Calculated properties

With BLYP+D3(BJ), we obtain for rhombohedral Ag7CuO4 (R-3m) (+1% equibiaxial strain in (10-10)) (remark: doubtful: the gap is so narrow that the bands may be crossed or inverted) a calculated smallest valence-to-conduction band gap at the same k-point of 0.090 eV.

With PBE0, we obtain for trigonal ZrHf2Se6 (P-3m1) (ε_biax = +2.4% in the (0001) plane, all other strains zero) a calculated smallest valence-to-conduction band gap at the same k-point of 2.318 eV.

When unstrained PbSe0.5Te0.5 (alloy, Fm-3m) is measured, the band gap is 0.3 eV (300 K, optical gap). With DFT-r2SCAN, we obtain for rhombohedral ordered PbSe0.5Te0.5 (R-3m) (-0.5% equibiaxial strain in (0001)) a calculated smallest valence-to-conduction band gap at the same k-point of 0.876 eV.

Calculations on monoclinic ordered Sn0.2Ge0.8Te (Cm) (ε_biax = +2.4% in the (001) plane, all other strains zero) with HSE06@PBE (remark: doubtful: the step to a band edge, which was taken from another method's bands, may not hold here) yield a calculated smallest valence-to-conduction band gap at the same k-point of 0.910 eV.

Calculations on rhombohedral yttrium orthoaluminate (R3m) with DFT-r2SCAN yield a calculated smallest valence-to-conduction band gap at the same k-point of 4.218 eV.

Calculations on trigonal ordered In0.375Ga0.625Se0.75S0.25 (P3m1) (+1% equibiaxial strain in (0001)) with HSE06@PBE yield a calculated smallest valence-to-conduction band gap at the same k-point of 1.274 eV.

Calculations on SnSi3 (P3m1) (on the lattice of GeSi3) with LAK (remark: doubtful: the gap is so narrow that the bands may be crossed or inverted) yield a calculated smallest valence-to-conduction band gap at the same k-point of 0.732 eV.

With HSE06@PBE, we obtain for monoclinic ordered Sn0.5Si0.5SSe (C2) (+3% equibiaxial strain in (001)) a calculated smallest valence-to-conduction band gap at the same k-point of 2.652 eV.

With DFT-HSE06, we obtain for HfZrTi2O8 (Cm) (-1% uniaxial strain along [010]) a calculated smallest valence-to-conduction band gap at the same k-point of 5.142 eV.

Calculations on trigonal AlIn2P3 (P3m1) with DFT-r2SCAN yield a calculated smallest valence-to-conduction band gap at the same k-point of 1.687 eV.

With HSEsol, we obtain for Y2HfSiO7 (Cm) a calculated smallest valence-to-conduction band gap at the same k-point of 6.323 eV.

Calculations on rhombohedral ordered In0.8Ga0.2P0.6As0.4 (R3m) (+2.4% equibiaxial strain in (0001)) with PBE+D3 (remark: doubtful: the gap is so narrow that the bands may be crossed or inverted) yield a calculated smallest valence-to-conduction band gap at the same k-point of 0.098 eV.

Calculations on tetragonal HfBa2S4 (I4/mmm) with PBE0@PBE yield a calculated smallest valence-to-conduction band gap at the same k-point of 2.655 eV.

Calculations on trigonal ordered Hg0.5Zn0.5O (P3m1) with HSE06+D3(BJ) yield a calculated smallest valence-to-conduction band gap at the same k-point of 0.393 eV.

Calculations on hexagonal AlBNAs (P-6m2) with DFT-HSE06 yield a calculated smallest valence-to-conduction band gap at the same k-point of 1.285 eV.

Experiment gives AgGaS2 (I-42d) a band gap of 2.73 eV (direct). With HSE06@PBE, we obtain for chalcopyrite AgGaS2 (I-42d) a calculated smallest valence-to-conduction band gap at the same k-point of 2.211 eV.

In the lab, CuGaS2 (I-42d) shows a band gap of 2.43 eV. With PBEsol+D3(BJ), we obtain for chalcopyrite CuGaS2 (I-42d) a calculated smallest valence-to-conduction band gap at the same k-point of 0.842 eV.

Calculations on a two-dimensional crystal of ordered BiBr1.5I1.5 (uniaxial strain of +4.8% in the sheet plane, transverse to the shortest primitive vector) with HSE06@PBE yield a calculated smallest valence-to-conduction band gap at the same k-point of 3.507 eV.

With PBE0, we obtain for SiGe (Ama2) (+1.5% shear strain between [001] and [010]) a calculated smallest valence-to-conduction band gap at the same k-point of 1.686 eV.

With HSE06@PBE, we obtain for trigonal ordered CdS0.5Te0.375Se0.125 (P3m1) a calculated smallest valence-to-conduction band gap at the same k-point of 0.852 eV.

With GW (G₀W₀@PBE), we obtain for monoclinic NbTaO5 (Pm) a calculated smallest valence-to-conduction band gap at the same k-point of 3.748 eV.

Calculations on rhombohedral SnTiPb2O6 (R3m) (with the lattice vectors of Pb2ZrSnO6) with PBEsol+U yield a calculated smallest valence-to-conduction band gap at the same k-point of 2.238 eV.

Calculations on cubic ordered Sn0.25Si0.75C (P-43m) (+1% equibiaxial strain in (111)) with PBE0@PBE yield a calculated smallest valence-to-conduction band gap at the same k-point of 3.075 eV.

Calculations on tetragonal ordered Sn0.625Ge0.375O (P4mm) (ordering with P4mm symmetry, 33% of pairs unlike) with HSE06@PBE yield a calculated smallest valence-to-conduction band gap at the same k-point of 1.531 eV.